Task: estimate the DFT-PBEsol result for MgCdGe2P4 in I-4.
Answer: volume 22.0 A^3/atom

When PbS (Fm-3m) is measured, the volume is 25.91 Å³/atom (150 K, diffraction).
Q: What does DFT-PBEsol give for galena (PbS)?
A: The volume is 25.8 A^3/atom.

Task: estimate the HSE06@PBE result for the GaAl₄P₅(100) surface in I4̄ (4.4 Å thick).
Answer: theoretical electronic band gap 1.32 eV

Q: What does DFT-PBEsol give for Hf₃Sn₃O₂ in P6̄2m?
A: The E_form is -1.31 eV/atom.

Task: estimate the DFT-PBEsol result for neutral interstitial germanium (Geᵢ) in Si₅C₃Ge₂ in Cm (30-atom cell, μ_i = μ_i(pure element)) (remark: doubtful: it includes the strain energy of another functional's geometry).
Answer: ΔE_f 4.38 eV

Q: What does PET-OMat-S (machine-learned potential) give for a neutral niobium vacancy (V_Nb) in TaNbN₂ in P3̄m1 (32-atom cell, μ_i = μ_i(pure element))?
A: The ΔE_f is 1.22 eV.

Q: What does DFT-PBE give for NiCoSi4 in R-3m?
A: The volume is 13.0 A^3/atom.

Q: What does DFT (LDA) give for a neutral arsenic vacancy (V_As) in Ga₂NAs in P3m1 (36-atom cell, μ_i = μ_i(pure element)) (remark: doubtful: it includes the strain energy of another functional's geometry)?
A: The ΔE_f is 1.13 eV.

Task: estimate the DFT-PBEsol result for the AuCu3-type PrPt₃(111) surface (4.7 Å thick).
Answer: surface energy γ 1.48 J m⁻²

Q: What does revPBE give for the Fe₄Ni(100) surface in C2/m (11.5 Å thick)?
A: The magnetic moment is 2.24 Bohr magnetons per atom.

Q: What does DFT-HSE06 give for a neutral germanium vacancy (V_Ge) (site 2 of 3) in SnGe₃Si₂N₈ in Pm (cell size N_atoms = 28) (remark: doubtful: the moment doesn't fit the electron count, so bands are partly filled on this k-mesh)?
A: The theoretical widest DOS gap near the Fermi level E_F is 0.957 eV, the theoretical HOMO-LUMO gap is 0.000 eV, the net μ_spin per cell is 3 μB and the highest spin moment of any atom is 0.669 μB.

Task: estimate the DFT-PBE result for the TiNbCN(112̄0) surface in R3m (9.3 Å thick).
Answer: average nearest-neighbor distance 2.088 Å, vertical distance between the film's topmost and bottommost nuclei 7.776 Å and shortest interatomic distance d_min 1.981 Å

Task: estimate the RPBE result for Cu5Al3 in C2/m.
Answer: DOS within ~0.4 eV of E_F 0.285 states/eV per atom

Task: estimate the r²SCAN+D3(BJ) result for the In₂AlP₂As(112̄0) surface in P3m1 (4.2 Å thick) (remark: doubtful: it includes the strain energy of another functional's geometry).
Answer: surface energy γ 0.71 J m⁻²

Task: estimate the DFT-PBEsol result for the CoCuSn₂(101̄0) surface in P3̄m1 (6.9 Å thick).
Answer: surface energy γ 1.23 J m⁻²

Task: estimate the DFT-PBEsol result for Zn₇Ag in P6̄m2.
Answer: theoretical electronic band gap 0.00 eV